DFT-HSE06 predicts that AlMgPt2Sc [I-4m2, no. 119] (remark: without LO-TO splitting) has a maximum zone-center phonon frequency (no LO-TO splitting) of 409 cm-1.
HSE03 gives tetragonal BFe2 (P = 16 GPa) (remark: without LO-TO splitting) a maximum zone-center phonon frequency (no LO-TO splitting) of 618 cm-1.
Stillinger-Weber (force field) predicts that Hg7S2Se2Te3 [R3m] (remark: without LO-TO splitting) has a maximum zone-center phonon frequency (no LO-TO splitting) of 327 cm-1.
DFT-PBEsol gives AuCs3O [Pm-3m, no. 221] (remark: without LO-TO splitting) a maximum zone-center phonon frequency (no LO-TO splitting) of 98 cm-1.
AM05 predicts that ScAgTe2 [P-421m] (remark: without LO-TO splitting) has a maximum zone-center phonon frequency (no LO-TO splitting) of 199 cm-1.
PET-OMat-S (machine-learned potential) gives AlLiMoOs [F-43m, no. 216] ((001) biaxial strain, ε_∥ = +2.4%, ε_⊥ = 0) (remark: without LO-TO splitting) a maximum zone-center phonon frequency (no LO-TO splitting) of 438 cm-1.
DFT-HSE06 predicts that In2La3Zn [P4/mmm, no. 123] ((001) plane strained biaxially by +2.25%) (remark: without LO-TO splitting) has a maximum zone-center phonon frequency (no LO-TO splitting) of 112 cm-1.
DFT-PBEsol gives La3MgY2 [P4/mmm, no. 123] (uniaxial [110] strain of -1.5%) (remark: without LO-TO splitting) a maximum zone-center phonon frequency (no LO-TO splitting) of 198 cm-1.
DFT-PBEsol predicts that AlAs2Ga [Pmm2, no. 25] (remark: without LO-TO splitting) has a maximum zone-center phonon frequency (no LO-TO splitting) of 368 cm-1.
vdW-DF-cx gives AlCaF6 [Fm-3m, no. 225] (remark: without LO-TO splitting) a maximum zone-center phonon frequency (no LO-TO splitting) of 586 cm-1.
SevenNet-l3i5 (machine-learned potential) predicts that NbW5 [P-3m1, no. 164] (remark: without LO-TO splitting) has a maximum zone-center phonon frequency (no LO-TO splitting) of 197 cm-1.
DFT-PBEsol gives CaPbTe2 [P4/mmm] (remark: without LO-TO splitting) a maximum zone-center phonon frequency (no LO-TO splitting) of 156 cm-1.
DFT-PBEsol gives Pb3S3SeZn [P3m1, no. 156] (remark: without LO-TO splitting) a maximum zone-center phonon frequency (no LO-TO splitting) of 294 cm-1.
DFT-r2SCAN predicts that Cd4MgSe2Te3 [R3m, no. 160] (P = 2 GPa) (remark: without LO-TO splitting) has a maximum zone-center phonon frequency (no LO-TO splitting) of 289 cm-1.
DFT-r2SCAN gives Al3PtRhRu [Amm2, no. 38] ((001) plane strained biaxially by -3%) (remark: without LO-TO splitting) a maximum zone-center phonon frequency (no LO-TO splitting) of 397 cm-1.
PET-OMat-S (machine-learned potential) gives GePtZr [F-43m, no. 216] (remark: without LO-TO splitting) a maximum zone-center phonon frequency (no LO-TO splitting) of 201 cm-1.
PET-OMat-S (machine-learned potential) gives Li4SrSb2 [R-3m] (+1.5% shear strain between [1-100] and [0001]) (remark: without LO-TO splitting) a maximum zone-center phonon frequency (no LO-TO splitting) of 379 cm-1.
DFT-r2SCAN gives CuF3 [R-3c, no. 167] ((10-10) biaxial strain, ε_∥ = +2.4%, ε_⊥ = 0) (remark: without LO-TO splitting) a maximum zone-center phonon frequency (no LO-TO splitting) of 573 cm-1.
GFN1-xTB (tight binding) gives rock-salt AsIn [Fm-3m, no. 225] (uniaxial [110] strain of -3%) (remark: without LO-TO splitting) a maximum zone-center phonon frequency (no LO-TO splitting) of 212 cm-1. Experimentally, unstrained AsIn (F-43m) has a highest zone-centre phonon of 221.8 cm⁻¹ (polycrystal, 295 K, micro-Raman).
HISS predicts that layered LiNbO2 ((10-10) biaxial strain, ε_∥ = +2%, ε_⊥ = 0) (remark: without LO-TO splitting) has a maximum zone-center phonon frequency (no LO-TO splitting) of 737 cm-1.
DFT-PBEsol gives Ti3Au [P4/mmm] (remark: without LO-TO splitting) a maximum zone-center phonon frequency (no LO-TO splitting) of 282 cm-1.
HSE03 gives Cd2GaLiS4 [I-42m, no. 121] ((001) plane strained biaxially by +1.5%) (remark: without LO-TO splitting) a maximum zone-center phonon frequency (no LO-TO splitting) of 338 cm-1.
optB88-vdW gives hexagonal-diamond Ge [P63/mmc] (remark: without LO-TO splitting) a maximum zone-center phonon frequency (no LO-TO splitting) of 271 cm-1. In the lab, Ge (P63/mmc) shows a highest zone-centre phonon of 299 cm⁻¹ (4-layer polytype, powder, Raman).
DFT-r2SCAN predicts that RhTi2 [I4/mmm, no. 139] ((100) plane strained biaxially by +0.5%) (remark: without LO-TO splitting) has a maximum zone-center phonon frequency (no LO-TO splitting) of 348 cm-1.
DFT-r2SCAN predicts that CaRh3Sc2 [P4/mmm, no. 123] (remark: without LO-TO splitting) has a maximum zone-center phonon frequency (no LO-TO splitting) of 301 cm-1.
DFT-r2SCAN predicts that GaIr2Mn [P4/mmm, no. 123] (remark: without LO-TO splitting) has a maximum zone-center phonon frequency (no LO-TO splitting) of 280 cm-1.
DFT-r2SCAN gives BrCa2H2I [P4mm, no. 99] (lattice parameters set to Sr2H2BrI values) (remark: without LO-TO splitting) a maximum zone-center phonon frequency (no LO-TO splitting) of 927 cm-1.
DFT-HSE06 gives GeSc2Si [Amm2, no. 38] (remark: without LO-TO splitting) a maximum zone-center phonon frequency (no LO-TO splitting) of 340 cm-1.
DFT-PBEsol gives K2CaZnSTe2 [Cm] (remark: without LO-TO splitting) a maximum zone-center phonon frequency (no LO-TO splitting) of 347 cm-1.
optB88-vdW predicts that TeZr [P4/nmm, no. 129] ((001) plane strained biaxially by -2.4%) (remark: without LO-TO splitting) has a maximum zone-center phonon frequency (no LO-TO splitting) of 203 cm-1.
DFT-PBEsol gives CSi3 [P2/m, no. 10] (remark: without LO-TO splitting) a maximum zone-center phonon frequency (no LO-TO splitting) of 1019 cm-1.
DFT-r2SCAN gives Cd3Se4Sn [I-42m, no. 121] (uniaxial [100] strain of +1%) (remark: without LO-TO splitting) a maximum zone-center phonon frequency (no LO-TO splitting) of 174 cm-1.